DFT results

With PET-OMat-S (machine-learned potential), we obtain for tantalum niobium nitride (TaNbN2) [Pmm2] a bulk elastic modulus of 331 GPa.
With HSE06@PBE, we obtain for PbMgSSe [P63mc] a calculated minimum vertical band gap of 2.538 eV.
Calculations on delafossite PtCoO2 (biaxially strained by +0.75% in the (11-20) plane) with PBEsol yield a density of states within about 0.2 eV of the Fermi energy of 0.180 states/eV per atom, a strain energy per atom of 1.700 meV per atom and a mean in-plane stress (negative in compression) of 4.113 GPa.
With PBE, we obtain for Li2PdO2 [Immm] (remark: without LO-TO splitting) a highest phonon wavenumber at q = 0 (without LO–TO splitting) of 594 1/cm.
Calculations on 1T-stannic selenide [P-3m1] with LDA yield a lowest optical-branch frequency at the BZ center (negative for an imaginary mode) of 127.3 1/cm.
Calculations on NiAs-type SnCu [P63/mmc] with LDA yield a density of states within about 0.2 eV of the Fermi energy of 0.313 states/eV per atom and a mean Fermi velocity ⟨v_F⟩ of 11.97 10⁵ m/s.
With PBEsol, we obtain for Ge6STe5 [P1] (biaxially strained by +1.5% in the (001) plane) a first-shell Ge bond distance (max.) of 3.245 Å.
Calculations on intermetallic Ni3Ag3Sn2 [Pmm2] with LDA yield a density of states within about 0.2 eV of the Fermi energy of 0.567 states/eV per atom.
Calculations on NbWGeSi3 [Amm2] (biaxially strained by +1.2% in the (100) plane) with PBEsol yield a density of states within about 0.2 eV of the Fermi energy of 0.271 states/eV per atom, a strain energy per atom of 6.397 meV per atom and a mean in-plane stress (negative in compression) of 5.860 GPa.
Calculations on barium scandium tantalum oxide (Ba2ScTaO6) [P4/mmm] (+0.5% axial strain in the [100] direction) with PBEsol yield a lowest optical-branch frequency at the BZ center (negative for an imaginary mode) of -86.24 1/cm.
With MACE-MPA-0 (machine-learned potential), we obtain for Ta3NbO10 [Pm] (remark: doubtful) an average volume per atom of 14.3 Å^3/atom.
With PBEsol, we obtain for sodium cobalt chloride (NaCoCl3) [Cmcm] (biaxially strained by +0.8% in the (001) plane) a maximum atom-resolved spin moment of 2.466 μB.
Calculations on YHF [F-43m] with PBE yield a density of 4.536 g/cm^3, a mean NN distance of 2.348 Å, an a-axis lattice constant of 5.423 Å and an average Y-site bond length (8 nearest neighbors) of 2.348 Å.
Calculations on hafnium tin oxide (HfSnO4) [P2/c] (biaxially strained by -3.6% in the (010) plane) with PBE (remark: doubtful) yield a direction-averaged hole mass m_h (harmonic mean) of 3.106 m₀.
Calculations on intermetallic Ru2RhPt [P3m1] (-3.6% strain along the [1-100] axis, no transverse cell relaxation) with PBEsol (remark: doubtful: the k-mesh, or the interpolation on it, may be too coarse) yield a density of states within about 0.2 eV of the Fermi energy of 1.136 states/eV per atom.
Experiment gives unstrained Fe0.333Co0.333Ni0.333 (alloy, Fm-3m) a saturation moment per atom of 1.702 μB (5 K, SQUID magnetometry). With PBEsol, we obtain for intermetallic FeCoNi [P3m1] (+3% axial strain in the [0001] direction) a magnetic moment of 1.56 μ_B/atom.